Simulation summary

SrIn2Al2 (space group Imm2), (100) face, slab thickness = 9.4 Å | PET-OMat-S (machine-learned potential) | surface energy γ: 0.54 J m⁻²
ScSi2TaO8 (space group I-4m2) | DFT-HSE06 | calculated maximum bandgap in the neighbourhood of the Fermi energy: 5.179 eV | calculated energy gap between occupied and unoccupied states: 5.179 eV
CoAuAgGa (space group P4mm), (110) face, slab thickness = 4.1 Å | DFT-PBEsol | average nearest-neighbor distance ⟨dNN⟩: 2.485 Å | slab thickness between the outermost nuclei: 2.586 Å | minimum distance between any two atoms: 2.351 Å
Ag4GeCS6 (space group Cm) | SevenNet-0 (machine-learned potential) | Debye temperature (elastic): 109.7 K
SnGe13Si2 (space group P3m1), neutral hydrogen interstitial, 64-atom simulation cell, with respect to the elemental phases | SevenNet-0 (machine-learned potential) | formation energy E_f: 0.68 eV
CrSnO4 (space group Cmmm), (100) surface, 6.5 Å film | DFT-PBEsol | average nearest-neighbor distance ⟨dNN⟩: 1.877 Å | slab thickness between the outermost nuclei: 6.273 Å | minimum distance between any two atoms: 1.745 Å
ScInAl2N4 (space group Pm) | DFT-PBE | G_Hill: 73.59 GPa | Young's modulus (Voigt–Reuss–Hill average): 190.5 GPa | maximum phonon frequency at Γ (simulation cell): 691.5 cm-1 | mixing energy relative to InAlN2 and ScAlN2 in the Pmn21 structure: 10.31 meV per atom
chalcopyrite MgSiN2, (110) face, slab thickness = 6.5 Å | HSE06@PBE | calculated lowest direct band-gap energy E_dir: 3.982 eV; vs measured: MgSiN2 (Pna21): smallest direct gap = 6.35 eV (film, optical transmittance)
Ge3Si (space group R3m), (11-20) face, 12.0-Å-thick slab passivated with hydrogen | DFT (LDA) | ionisation energy: 4.48 eV
WPtNi (space group Imm2), (010) face, slab thickness = 3.8 Å | DFT-PBEsol | surface energy γ: 3.21 J m⁻²
MnZn (space group Pm-3m), (110) face, slab thickness = 6.2 Å | DFT-PBE | calculated bandgap: 0.00 eV
γ-P3N5, (100) face, slab thickness = 5.2 Å | WC | electron work function: 5.96 eV
MnFeNi2 (space group Pmmm), (110) face, slab thickness = 4.2 Å | DFT-PBE | net magnetization: 2.08 μB per atom
In2AlGa3Se4S2, 2D sheet | HSE06@PBE (remark: doubtful) | ionisation energy: 6.22 eV
NbWSSe3 (space group P3m1), bismuth dopant on a selenium site (site 2 of 3), 8.33% Bi-doped | r²SCAN+D3(BJ) (remark: doubtful) | DOS near EF (about ±0.4 eV): 0.472 states/eV per atom
InGaS2 (space group P3m1) | r²SCAN+D3(BJ) (remark: doubtful: it includes the strain energy of another functional's geometry) | ΔHf: -0.75 eV/atom